At the r²SCAN level, Sr₂Fe₂OSe₂F₂ (I4/mmm, No. 139) shows a highest phonon frequency of 477 cm-1, a mean phonon frequency of 188 cm-1, a Debye temperature of the mean phonon frequency of 360 K, a widest phonon gap of 6 cm-1, a zero point energy of 34.9 meV/atom and an isochoric specific heat at 298 K of 0.415 J/(g K).
When YNiSi3 (Cmmm) is measured, the Debye temperature is 466 K (orthorhombic Cmmm, single crystal, calorimetric, thermal relaxation calorimetry). At the r²SCAN level, YNiSi3 (Cmmm) shows a highest phonon frequency of 484 cm-1, a mean phonon frequency of 251 cm-1, a Debye temperature of the mean phonon frequency of 482 K, a widest phonon gap of 40 cm-1, a zero point energy of 46.7 meV/atom and an isochoric specific heat at 298 K of 0.469 J/(g K).
According to r²SCAN, Cs₄Mg₃H₁₀ (Cmce, No. 64) has a highest phonon frequency of 1267 cm-1, a mean phonon frequency of 536 cm-1, a Debye temperature of the mean phonon frequency of 1028 K, a widest phonon gap of 113 cm-1, a zero point energy of 99.7 meV/atom and an isochoric specific heat at 298 K of 0.412 J/(g K).
In experiments on MgCu2 (Fd-3m), the Debye temperature is 332 K (C15). At the r²SCAN level, cubic Laves phase MgCu₂ shows a highest phonon frequency of 308 cm-1, a mean phonon frequency of 176 cm-1, a Debye temperature of the mean phonon frequency of 338 K, a widest phonon gap of 0 cm-1, a zero point energy of 32.8 meV/atom and an isochoric specific heat at 298 K of 0.463 J/(g K).
According to r²SCAN, K₂Zn₃O₄ (C2/c, No. 15) has a highest phonon frequency of 641 cm-1, a mean phonon frequency of 263 cm-1, a Debye temperature of the mean phonon frequency of 504 K, a widest phonon gap of 0 cm-1, a zero point energy of 48.9 meV/atom and an isochoric specific heat at 298 K of 0.565 J/(g K).
According to r²SCAN, Ca₃AgO₄ (Pm3̄m, No. 221) (remark: has imaginary modes; may be too low, without LO-TO splitting) has a highest phonon frequency of 494 cm-1.
According to r2SCAN+U, CrVAsO₆ (P4₂nm, No. 102) has a highest phonon frequency of 810 cm-1, a mean phonon frequency of 442 cm-1, a Debye temperature of the mean phonon frequency of 848 K, a widest phonon gap of 8 cm-1, a zero point energy of 82.2 meV/atom and an isochoric specific heat at 298 K of 0.563 J/(g K).
According to r²SCAN, LaVO4 (I41/a) has a highest phonon frequency of 913 cm-1, a highest longitudinal phonon frequency at gamma of 913 cm-1, a mean phonon frequency of 365 cm-1, a Debye temperature of the mean phonon frequency of 701 K, a widest phonon gap of 270 cm-1 and a zero point energy of 67.9 meV/atom.